Computed values

- CaNF (space group C2/m, #12): r2SCAN largest atomic moment 0.33 μB, magnetisation 0.00 T, lead of parallel spins over the best other order -67 meV per magnetic atom
- AlB2-type yttrium diboride: r2SCAN volume 12.2 Å³ per atom; vs experimental value: volume 12.12 Å³/atom (diffraction)
- Ca₃N₂ (tricalcium dinitride) (space group C2/m, #12): r2SCAN density 2.48 g/cm³, cohesive energy 4.00 eV/atom, states at Fermi level 0.046 per eV per atom; vs experimental value: Ca3N2 (hexagonal): density 2.63 g/cm³ (290 K)
- Pd6Cu7 (space group P63/mmc): r2SCAN volume 13.1 Å³ per atom
- Y₂Mg₂RuIr₄Zn₃ (space group Pm, #6): r2SCAN calculated band gap 0.00 eV
- TaW₂N₅ (space group P3m1, #156): r2SCAN calculated band gap 0.17 eV
- BaTaO₃ (space group Pm-3m, #221), (211)-oriented surface: PBEsol surface energy 1.41 J/m²
- In₃SbS₄ (space group P2₁/m, #11): r2SCAN+rVV10 density 4.66 g/cm³, energy above competing phases 47 meV/atom, cohesive energy 3.50 eV/atom
- Mo2FeCoPt4 (space group P4/mmm): r2SCAN (remark: the magnetic order is undecided) magnetic moment 0.00 μB per atom
- Ag₂SeO₄ (silver(I) selenate) (space group Fddd, #70): r2SCAN electronic permittivity by r2SCAN 3.69
- ScGe3N5 (space group P21): r2SCAN density 4.71 g/cm³, energy above competing phases 130 meV/atom, cohesive energy 4.88 eV/atom
- GaSiSb (space group I41md): r2SCAN+rVV10 volume 25.5 Å³ per atom
- 4H-barium manganese trioxide: r2SCAN+U formation energy -2.53 eV per atom
- TiRuO₄ (space group Pmn2₁, #31): r2SCAN+U volume 10.5 Å³ per atom
- SiP2O7 (space group R-3): r2SCAN shear modulus 75 GPa, Young's modulus 178 GPa
- Cs₂AuBi (space group P4₂/m, #84), (001)-oriented surface: r2SCAN ionization energy 1.66 eV
- Mn2Fe3Ge3 (space group Cmcm), double counting: fixed, bands: r2scan, kelvin: 600: r2SCAN+DMFT at 600 K with a fixed double counting magnetic ions' share of the states at the poorer edge of the gap by DMFT, taken as 0 if there is no gap or a wide band sets it 0.00 %, mean lasting moment of the Mn atoms by DMFT 2.95 μB
- UTi (space group Pmma, #51), (201)-oriented surface: PBEsol surface energy 2.41 J/m²
- CaSO4 (space group R3m): r2SCAN formation energy -2.18 eV per atom; vs experimental value: CaSO4 (β): formation enthalpy -1420.8 kJ/mol (298 K)
- Cr₃Se₄ (space group R-3, #148): r2SCAN density 4.99 g/cm³, energy above competing phases 113 meV/atom, cohesive energy 3.65 eV/atom; vs experimental value: Cr3Se4 (monoclinic, NiAs-related, C2/m): density 5.818 g/cm³ (X-ray density, X-ray diffraction)
- TaGaC (space group P-3m1, #164): r2SCAN density 10.30 g/cm³, energy above competing phases 641 meV/atom, cohesive energy 5.95 eV/atom, states at Fermi level 0.38 per eV per atom
- SrMg₃In (space group P4/nmm, #129): r2SCAN magnetic moment 0.00 μB per atom
- Ba₂MoO₄ (space group I4/mmm, #139): r2SCAN shear modulus 59 GPa, Young's modulus 154 GPa
- GdGaO2 (space group P21): r2SCAN formation energy -2.71 eV per atom
- Li₂MgIn₂VO₆ (space group C2/m, #12): r2SCAN+U shear modulus 70 GPa, Young's modulus 178 GPa
- ThTe₂ (thorium ditelluride) (space group P4/nmm, #129): r2SCAN+rVV10 formation energy -1.31 eV per atom
- BaYO(BO₃) (space group C2, #5): r2SCAN formation energy -3.25 eV per atom
- Nb2Mn3Te (space group C2): r2SCAN density 8.28 g/cm³, energy above competing phases 193 meV/atom, cohesive energy 4.17 eV/atom, states at Fermi level 0.44 per eV per atom
- SnSi₂O₅ (space group P-1, #2): r2SCAN+rVV10 formation energy -2.56 eV per atom
- CuAlSn₂ (space group P2₁, #4): r2SCAN density 5.60 g/cm³, energy above competing phases 55 meV/atom, cohesive energy 3.57 eV/atom, states at Fermi level 0.12 per eV per atom
- BaMnF₄ (barium manganese tetrafluoride) (space group Cmc2₁, #36): r2SCAN+U volume 15.9 Å³ per atom; vs experimental value: volume 15.93 Å³/atom (255 K, diffraction)
- SrBiNbO₅ (space group P-1, #2): r2SCAN magnetic moment 0.00 μB per atom